Calculated properties

r2SCAN run on Hf3Re3Si2C (P-62m, #189) finished: heat of formation = -0.55 eV atom⁻¹
r2SCAN+D4 run on CuVSe3 (Pnma, #62) finished: heat of formation = -0.58 eV atom⁻¹
PBEsol, harmonic run on LuRhGe (P-62m, #189) finished: softest optical mode frequency at q = 0 in GGA-PBEsol (negative if unstable) = 63 1/cm, highest Γ-point phonon frequency without LO-TO splitting (PBEsol) = 234 1/cm, PBEsol frequency of the softest cell-doubling mode (negative values denote imaginary modes) = 26 1/cm, most negative phonon frequency (PBEsol, 0 if no imaginary modes) = 0 1/cm, upper edge of the PBEsol phonon spectrum = 258 1/cm, PBEsol mean phonon frequency ⟨ω⟩ = 148 1/cm
r2SCAN+rVV10 run on Cs2TeI6 (Fm-3m) finished: calculated smallest direct band-gap energy E_g,dir = 1.80 eV
HSE06 run on spinel Lu2MgS4 finished: calculated E_gap = 2.88 eV
r2SCAN run on BaPd2Pb2 (I4/mmm, #139) finished: average volume per atom = 27.2 Å³ per atom
r2SCAN+U run on CrWO4 (Cmmm) finished: largest site-resolved magnetic moment = 2.47 μ_B, magnetization = 0.73 T, energy by which FM order is favored over the best competing order = 3 meV per magnetic atom
r2SCAN run on LiScZrO4 (Pmc2_1, #26) finished: calculated density = 4.12 g/cm³
PBE run on CoB3P5 (Pmma, #51), no spin finished: calculated density = 3.67 g/cm³, cohesive energy E_c = 4.97 eV atom⁻¹, density of states at the Fermi level = 0.11 per eV per atom
r2SCAN+U run on CoF3 (I4/mcm) finished: average volume per atom = 13.8 Å³ per atom [lab value: CoF3 (R-3c): volume 12.09 Å³/atom (diffraction)]
r2SCAN run on PaNi2Al3 (P6/mmm, #191) finished: net spin moment = 0.00 μB/atom
r2SCAN+rVV10 run on CsNaTiO3 (Cmcm, #63) finished: average volume per atom = 15.5 Å³ per atom